First-principles data

- HgV$_2$O$_6$ (mercury(II) metavanadate) (space group Amm2, #38): MACE-MPA-0+D3(BJ) (machine-learned potential) (remark: without LO-TO splitting) highest optical phonon frequency at Γ 991 cm^-1
- Ca2Ir4ZnGe3 (space group P-4m2): DFT-r2SCAN enthalpy of formation -0.66 eV atom⁻¹
- C12Cl8N4S2 (space group C2/m): r2SCAN+D3(BJ) calculated E$_g$ 0.19 eV
- scandium iridium silicide (ScIrSi$_3$) (space group I4mm, #107): DFT-PBEsol average DOS within approximately ±0.2 eV of the Fermi level 0.327 states/eV per atom
- intermetallic BaMgAgGa (space group R3m, #160): DFT-HSE06 average DOS within approximately ±0.2 eV of the Fermi level 0.501 states/eV per atom, ⟨v$_F$⟩ 4.278 10⁵ m/s
- Cs$_2$N$_3$I (space group P4/mbm, #127): DFT-r2SCAN enthalpy of formation -0.80 eV atom⁻¹
- OsS$_2$I$_{12}$ (space group C2/m, #12): rMS-RPBEl (remark: doubtful: it includes the strain energy of another functional's geometry) enthalpy of formation 0.21 eV atom⁻¹
- intermetallic Pt$_2$Al (space group P6$_3$/mmc, #194): DFT-PBEsol C33 350.8 GPa, C44 47.15 GPa, isotropic Poisson ratio (VRH) 0.394, v$_L$ (polycrystal) 4.324 km/s, transverse sound velocity v$_t$ of the polycrystalline aggregate 1.807 km/s, Debye temperature Θ$_D$ from the average sound velocity 249.0 K
- BaCaAl2O5 (space group Cm), on the lattice of SrCaAl2O5: DFT-r2SCAN electron effective mass 0.56 m_0
- CoPt2Pd3 (space group R32): SevenNet-0 (machine-learned potential) (remark: without LO-TO splitting) highest optical phonon frequency at Γ 173 cm^-1
- CsVS2O8 (space group C2/m): PET-OMat-S (machine-learned potential) arithmetic mean of the Voigt and Reuss shear moduli 19.85 GPa, E$_{Hill}$ 49.22 GPa, isotropic Poisson ratio (VRH) 0.240, v$_L$ (polycrystal) 4.277 km/s, transverse sound velocity v$_t$ of the polycrystalline aggregate 2.503 km/s, Debye temperature Θ$_D$ from the average sound velocity 325.1 K
- intermetallic MnAu$_3$Mg (space group P2$_1$/m, #11): DFT-PBEsol enthalpy of formation -0.26 eV atom⁻¹
- Cs2HgTe2 (space group C2/m): mTASK hole eff. mass (directional harmonic avg.) 0.793 m_0
- Cs$_4$Ca$_4$AsPSb$_2$ (space group C2, #5): DFT-PBEsol atomic volume 38.6 Å³/atom
- CsOsF6 (space group R-3m): r2SCAN+SOC largest local spin magnetic moment μ$_{spin}$ 2.223 μB, maximum absolute site-resolved orbital moment m$_{orb}$ 0.102 μB
- TiW2CrN4 (space group P3m1), P3m1 order with 14% unlike pairs: PET-OMat-S (machine-learned potential) highest zone-center phonon frequency of the computed cell 609.6 cm^-1, energy measured from that of the P3m1 ordering with an unlike-pair fraction of 9% -27.64 meV atom⁻¹
- C$_6$H$_8$I$_4$Hg$_2$N$_2$ (space group P-1, #2): rVV10 arithmetic mean of the Voigt and Reuss shear moduli 4.85 GPa, E$_{Hill}$ 12.86 GPa, isotropic Poisson ratio (VRH) 0.325
- manganese rhodium cobalt silicide (MnRhCoSi) (space group F-43m, #216), -2% (001) biaxial strain: DFT-PBEsol atomic volume 11.8 Å³/atom
- C$_{10}$H$_6$Br$_2$N$_4$ (space group P-1, #2): rVV10 (remark: doubtful: the cell isn't fully relaxed) calculated E$_g$ 1.42 eV
- CoB (cobalt monoboride) (space group Pnma, #62), -0.75% (100) biaxial strain: DFT-r2SCAN a-axis lattice constant 5.160 Å, b-axis length 3.022 Å, cell parameter along the c axis 3.857 Å, volumetric mass density 7.704 g/cm³, nearest-neighbor distance averaged over all atoms 1.945 Å, shortest B–X distance (X in the first shell) 1.824 Å; vs experiment: CoB (Pnma): a = 5.25, b = 3.042, c = 3.956 Å (powder X-ray diffraction, on the paper's own axes); unstrained CoB (Pnma): density = 7.25 g/cm³ (291 K)
- Pb$_2$Sn$_4$Se$_5$Te (space group P3m1, #156): PET-OMAD-S (machine-learned potential) C44 42.65 GPa, isotropic Poisson ratio (VRH) 0.286, v$_L$ (polycrystal) 3.298 km/s, transverse sound velocity v$_t$ of the polycrystalline aggregate 1.806 km/s, Debye temperature Θ$_D$ from the average sound velocity 198.0 K
- cobalt niobium silicide (CoNb$_2$Si$_2$) (space group C2/m, #12): TM calculated E$_g$ 0.00 eV
- Co2NiGa (space group P4/mmm), on the lattice of Pt2NiGa: DFT-r2SCAN C12 28.29 GPa, C13 55.44 GPa, C33 99.30 GPa, C44 63.65 GPa, largest local spin magnetic moment μ$_{spin}$ 1.853 μB, isotropic Poisson ratio (VRH) 0.234
- GaAlPSb (space group Pmc2$_1$, #26): DFT-r2SCAN enthalpy of formation -0.37 eV atom⁻¹
- In$_4$Ga$_2$Se$_5$S (space group P3m1, #156), pressurized to 6 GPa: GLLB-SC hole eff. mass (directional harmonic avg.) 0.239 m_0
- tin germanide (SnGe$_{11}$) (space group C222, #21): optB88-vdW calculated E$_g$ 0.00 eV
- Hf$_2$BAs (space group Cmcm, #63): DFT-PBEsol atomic volume 15.7 Å³/atom
- Sc₆TeSSe (space group Cm, no. 8): DFT-PBEsol atomic volume 20.5 Å³/atom
- PbS (lead sulfide) (space group Cmcm, #63): rev-vdW-DF2 hole eff. mass (directional harmonic avg.) 0.205 m_0; vs experiment: PbS (Fm-3m): hole mass = 0.1 m_e
- intermetallic LuCu$_4$Al$_8$ (space group I4/mmm, #139): DFT-PBEsol atomic volume 14.7 Å³/atom
- FeTeMoO$_6$ (space group P2$_1$2$_1$2, #18): GW (G0W0@r2SCAN) (remark: not the ground state) calculated E$_g$ 1.29 eV
- HfZrSnO₆ (space group P3m1, no. 156): MACE-MPA-0 (machine-learned potential) C44 167.1 GPa, isotropic Poisson ratio (VRH) 0.328, v$_L$ (polycrystal) 6.777 km/s, transverse sound velocity v$_t$ of the polycrystalline aggregate 3.431 km/s, Debye temperature Θ$_D$ from the average sound velocity 512.4 K